DFT results

1. ordered Ba₀.₅Sr₀.₅Zr₀.₅Ti₀.₅O₃ (space group Pmmm): PBEsol orientationally averaged effective hole mass (harmonic average) 1.308 mₑ
2. cubic CsPbBr3 (space group Pm-3m), at 0.5 GPa: PBE+D3 orientationally averaged effective hole mass (harmonic average) 0.133 mₑ; vs measured: CsPbBr3 (Pnma) at ambient pressure: hole mass 0.26 m_e (angle-resolved photoelectron spectroscopy)